Suzuki-type Li6FeCl8, Br dopant on a Cl site (BrCl) (6-fold site), Br doping level: 6.25% by PBEsol → spin polarization near EF -100 %, total magnetic moment per cell 7.999 μB, largest on-site spin moment 3.477 μB
CoCu3 (010) (No. 12), slab thickness = 4.9 Å by WC (remark: doubtful) → spin polarization near EF -61.20 %
MgPd2Cu, (110) film, about 11 Å thick, with Mn for the outermost Cu by HSE06 (remark: doubtful) → spin polarization near EF -10.20 %
MnAuCuAl (110) (No. 216), slab thickness = 8.6 Å by LDA (remark: doubtful) → spin polarization near EF -16.47 %
D03 Fe3Ga by PBEsol → spin polarization near EF -24.22 %, largest on-site spin moment 2.410 μB; vs lab value: ordered moment 1.7 μB (for Fe)
CrRu5Si4 (P4/mmm) by HISS (remark: not the ground state; doubtful) → spin polarization near EF 24.68 %
NiAl (No. 164), In dopant on an Al site (InAl) (next to 9 Al and 3 Ni), 1-in-27 replacement by r2SCAN (remark: doubtful) → spin polarization near EF -38.35 %, largest on-site spin moment 0.898 μB
MnFe3CoNi (110) (No. 99), slab thickness = 3.5 Å by HSE06 (remark: doubtful) → spin polarization near EF -26.90 %
VFe4Al3 (No. 123), Sn dopant on an Al site (Sn(Al)) (site 2 of 2), 1-in-12 replacement by MS-B86bl (remark: doubtful: the average over energy may be far from the value at the Fermi level itself, and can even change the other way) → spin polarization near EF -48.26 %
WTi2C2Si (No. 156), Mn dopant on a Ti site (MnTi) (site 3 of 4), 1-in-16 replacement by PBEsol → spin polarization near EF -2.27 %, total magnetic moment per cell 1.433 μB, largest on-site spin moment 1.201 μB
MnAu3 (0001) (No. 194), slab thickness = 11.7 Å by rev-vdW-DF2 (remark: not the ground state; doubtful) → spin polarization near EF -39.89 %
PdAl2 (No. 225), Mn dopant on an Al site (MnAl), 1-in-32 replacement by r2SCAN+rVV10 → spin polarization near EF -0.78 %, total magnetic moment per cell 4.214 μB, largest on-site spin moment 4.176 μB
MnCu2In (110) (No. 225), slab thickness = 8.6 Å by LDA (remark: doubtful) → spin polarization near EF -26.25 %
ScFe2SnO6 (No. 146), Bi dopant on a Sn site (BiSn), 1-in-4 replacement by r2SCAN → spin polarization near EF 2.60 %, largest on-site spin moment 3.908 μB
UCoAl (P-62m), (10-10) surface, 5.6 Å film by PBEsol → spin polarization near EF 59.31 %
Co2ZnAl3 (110) (No. 123), slab thickness = 6.1 Å by PBEsol (remark: doubtful) → spin polarization near EF -19.40 %
LaScNi2Si2, (11-20) thin film, film thickness ~8 Å, plane indexed on the ordered lattice, Ce replacing the outermost La atoms by PBEsol → spin polarization near EF 42.09 %
CoGe (100) (No. 62), slab thickness = 8.0 Å by r2SCAN → spin polarization near EF -11.99 %, largest on-site spin moment 1.616 μB
Fe2PtAl3 (101) (No. 123), slab thickness = 11.0 Å by PBEsol (remark: doubtful) → spin polarization near EF -5.41 %
K2TiSnO6 (No. 99), Zr dopant on a Ti site (ZrTi), 1-in-4 replacement by r2SCAN → spin polarization near EF -72.79 %
V3Mn2Al2 (R-3m), neutral Al vacancy, 28-atom cell by r2SCAN+rVV10 (remark: doubtful: the cells may be in different spin or electronic states, so their differences needn't come from the stated change) → spin polarization near EF 21.04 %, total magnetic moment per cell 8.745 μB
Ta2Mn3Si (10-10) (No. 194), slab thickness = 8.3 Å by HISS (remark: doubtful: the cells may be in different spin or electronic states, so their differences needn't come from the stated change) → spin polarization near EF -20.70 %
NbRhCo2 (No. 123), Fe dopant on a Rh site (FeRh), 1-in-8 replacement by vdW-DF-cx → spin polarization near EF -5.10 %, total magnetic moment per cell 2.893 μB, largest on-site spin moment 1.626 μB
NiCu3Al (R3m) by PBEsol (remark: doubtful) → spin polarization near EF -6.92 %
MnFe2Co (110) (No. 25), slab thickness = 5.7 Å by HSE06 (remark: doubtful) → spin polarization near EF -7.34 %
VGaO2, (11-20) film, about 8 Å thick (on the ordered crystal's own axes), with In for the outermost Ga by LDA+U (remark: doubtful) → spin polarization near EF -37.16 %, largest on-site spin moment 1.538 μB
BiNiF6 (No. 148) by MS0 (remark: doubtful) → spin polarization near EF 56.57 %
Ti2CrIr2CoGa2 (P-4m2), V substituting for Cr, 1 in 4 by r2SCAN (remark: doubtful) → spin polarization near EF 6.81 %, total magnetic moment per cell 17.15 μB
Ni13Au3 (No. 38) by PBEsol (remark: doubtful: the average over energy may be far from the value at the Fermi level itself, and can even change the other way) → spin polarization near EF -63.29 %
Mg4MnPd5 (110) (No. 123), slab thickness = 4.3 Å by HSE06 (remark: not the ground state) → spin polarization near EF -6.32 %, largest on-site spin moment 4.540 μB
CrNi5Zn4 (110) (No. 123), slab thickness = 5.5 Å by PBEsol (remark: doubtful) → spin polarization near EF 13.28 %, largest on-site spin moment 2.515 μB
Ir3Co (100) (No. 139), slab thickness = 5.6 Å by r2SCAN → spin polarization near EF -7.91 %, largest on-site spin moment 2.175 μB